Formula, Symmetry, Case, Method, Remark, Result, observed
Y2WO6, P42/mnm, "Ca substituting for Y, 1 in 8", MS-PBEl, "doubtful: the moment doesn't fit the electron count, so bands are partly filled on this k-mesh", net spin magnetization integrated over the cell 0.894 μB; highest spin moment of any atom 0.063 μB, -
BaCa₃La₂Nb₂O₁₂, Pm, -, DFT (PBEsol), -, average electron effective mass 1.00 m_e, -
rhombohedral perovskite LaNiO₃, -, "Hf_{Ni} center, doped with 12.5% hafnium", DFT (PBEsol), -, mean density of states in a window of roughly ±0.4 eV centred on EF 0.306 states/eV per atom, -
HfZrSe₂Te₂, P3m1, "Nb_{Zr} center (site 1 of 2), sublattice concentration 1/6", r2SCAN+D3(BJ), -, unit-cell edge length a 3.839 Å; length of lattice vector c 26.02 Å; average distance from the impurity site to the 6 nearest atoms 2.736 Å; change in average atomic volume -1.502 %, -
TiMn2Al, Fm-3m, "In substituting for Al, 1 in 8", r2SCAN meta-GGA, doubtful, mean density of states in a window of roughly ±0.4 eV centred on EF 0.778 states/eV per atom; spin polarization ratio near the Fermi energy -28.91 %; net spin magnetization integrated over the cell 37.02 μB; highest spin moment of any atom 3.263 μB, -
zinc hexafluorostannate, R3̄, -, WC, -, enthalpy of formation -2.4 eV/atom, -
enargite-type Cu₃SbS₄, -, -, WC, -, mean density of states in a window of roughly ±0.4 eV centred on EF 0.293 states/eV per atom, -
TiV₂Si₆, C222, "Nb_{V} center, sublattice concentration 1/8", HSE06 hybrid DFT, -, mean density of states in a window of roughly ±0.4 eV centred on EF 0.252 states/eV per atom, -
Sr₂GeAsSb, P1̄, "Ga_{Ge} center, sublattice concentration 1/6", r2SCAN meta-GGA, -, substitutional energy -0.4 eV, -
SrPdAg₄, P6̄m2, -, HSE06 hybrid DFT, -, mean density of states in a window of roughly ±0.4 eV centred on EF 0.250 states/eV per atom, -
Cu₂InAlTe₄, I4̄, "(100)-oriented surface, slab thickness = 9.1 Å", r2SCAN+D4, -, ionization energy 4.9 eV, -
CdPSe₂S, C2/m, "nanosheet, N = 2 layers", rVV10, -, cleaving energy 0.3 J m-2, -
Pd12Zn3Bi, P4/mmm, "neutral Zn vacancy (site 1 of 2), 32-atom cell", r2SCAN+SOC, -, mean density of states in a window of roughly ±0.4 eV centred on EF 0.747 states/eV per atom, -
Be₂HgZn₃Te₆, Cm, -, r2SCAN meta-GGA, -, calculated largest spacing between adjacent energy levels near the Fermi level 1.492 eV; calculated HOMO-LUMO energy gap ΔEHL 1.492 eV, -
Sc₂Ir₃Rh₃B₄, P2/m, "Ru_{Ir} center (site 1 of 2), sublattice concentration 1/6", r2SCAN+rVV10, -, mean density of states in a window of roughly ±0.4 eV centred on EF 0.304 states/eV per atom; spin polarization ratio near the Fermi energy 15.72 %; highest spin moment of any atom 0.210 μB, -
Ga₃As₂Sb, Cmc2₁, "(110)-oriented surface, slab thickness = 8.1 Å", DFT-LDA, doubtful: it includes the strain energy of another functional's geometry, specific surface energy 0.6 J m-2, -
ordered Ta₀.₂Nb₁.₈C, P3m1, "B_{C} center (site 2 of 5), doped with 6.67% boron", r2SCAN meta-GGA, -, mean density of states in a window of roughly ±0.4 eV centred on EF 0.432 states/eV per atom, -
YPt₂Ge, Pnma, -, r2SCAN meta-GGA, -, unit-cell edge length a 7.354 Å; lattice parameter b 7.053 Å; length of lattice vector c 5.621 Å; density 12.57 g/cm³; average nearest-neighbor distance ⟨dNN⟩ 2.633 Å; smallest interatomic separation 2.513 Å, -
sphalerite zinc telluride, -, "Rh_{Zn} center, sublattice concentration 1/16", HSE06 hybrid DFT, -, calculated HOMO-LUMO energy gap ΔEHL 1.141 eV; net spin magnetization integrated over the cell 3 μB; highest spin moment of any atom 1.681 μB, -
Pd₄Co₃CuO₈, R3̄m, -, SOGGA11, doubtful: it includes the strain energy of another functional's geometry, enthalpy of mixing ΔH_mix from the R3̄m end members PdCoO₂ and PdCuO₂ 2.653 meV/atom, -
HgZn₃STe₃, P3m1, -, Stillinger-Weber (force field), without LO-TO splitting, highest optical phonon frequency at Γ 398 cm⁻¹, -
LaIrAl2, R3m, "(11-20) surface, 4.4 Å film", vdW-DF, -, workfunction 2.5 eV, -
Ba₂PtPdGa₆, R3̄m, -, HSE06 hybrid DFT, -, mean density of states in a window of roughly ±0.4 eV centred on EF 0.211 states/eV per atom, -
indium gallium zinc oxide, R3m, "Fe_{In} center, sublattice concentration 1/4", r2SCAN meta-GGA, -, substitutional energy 1.0 eV, -
L10 CoNi, P4/mmm, -, DFT (PBEsol), -, mean density of states in a window of roughly ±0.2 eV centred on EF 1.107 states/eV per atom; mean Fermi speed 3.356 10⁵ m/s; spin polarization ratio near the Fermi energy -73.30 %; highest spin moment of any atom 1.650 μB, "CoNi (alloy, Fm-3m): ordered moment = 1.8 μB (for Co, neutron diffuse scattering)"
Al₁₃Ge₂P₁₀Sb₅, P1, middle one of the dopant pairs, DFT-LDA, doubtful: it includes the strain energy of another functional's geometry, pair binding energy (negative = bound) -0.287 eV, -
BiTeSe₄, P1̄, "nanosheet, layer number N = 1", HSE06+D3(BJ), doubtful: it includes the strain energy of another functional's geometry, enthalpy of formation 0.2 eV/atom, -
Rb₂K₂OBr₂, I4/mmm, -, r2SCAN meta-GGA, -, unit-cell edge length a 5.182 Å; length of lattice vector c 17.29 Å, -
Pb₂Bi₂S₃Po₂, P3̄m1, "Poᵢ (q = 0) center, 36-atom supercell, referenced to the pure elements", HSE06 hybrid DFT, doubtful: it includes the strain energy of another functional's geometry, defect formation enthalpy ΔHf 1.8 eV, -
Cd₂ZnS₂Te, P3m1, "(112̄0)-oriented surface, slab thickness = 6.2 Å", HSE03+SOC, -, ionization energy 5.8 eV, -
Cu₂Si, P6̄2m, -, HISS, -, mean density of states in a window of roughly ±0.2 eV centred on EF 0.187 states/eV per atom, -
Y4Rh2Au, -, "(10-11) film, about 12 Å thick (on the ordered crystal's own axes), with Lu for the outermost Y", r2SCAN meta-GGA, -, calculated electronic band gap 0.0 eV, -